{"formula": "InN", "sg": "F-43m", "case": "-1% uniaxial strain along [111]", "measured": "unstrained InN (P63mc): volume = 15.39 Å³/atom (diffraction)", "xc": "DFT (PBE)", "volume [Å³/atom]": 16}
{"formula": "SiO2 (silica)", "sg": "C2", "case": "-1% biaxial strain in the (001) plane", "measured": "unstrained SiO2 (P3221): volume = 12.55 Å³/atom (diffraction)", "xc": "CHGNet 0.3.0+D3(BJ) (machine-learned potential)", "volume [Å³/atom]": 17}
{"formula": "Cd3SSe2", "sg": "R3", "xc": "PET-OMAD-S (machine-learned potential)", "volume [Å³/atom]": 27}
{"formula": "SiAl2", "sg": "I4/mmm", "xc": "DFT (PBE)", "remark": "doubtful", "mean Fermi velocity [10⁵ m/s]": 12.30}
{"formula": "CdMgS2", "sg": "R3m", "xc": "HSE06@PBE", "theoretical smallest direct gap [eV]": 2.759}
{"formula": "Li6O2ClBr", "sg": "P4/mmm", "xc": "PBEsol+D3(BJ)", "bulk modulus [GPa]": 58}
{"formula": "WVS2Te2", "case": "atomically thin sheet, +3% biaxial strain in its plane", "xc": "r2SCAN meta-GGA", "remark": "doubtful", "work function [eV]": 4.8}
{"formula": "K2Ag2SeTe", "sg": "P4mm", "xc": "PBE+D3", "lowest optical phonon at the zone centre (negative if imaginary) [cm⁻¹]": 20.94}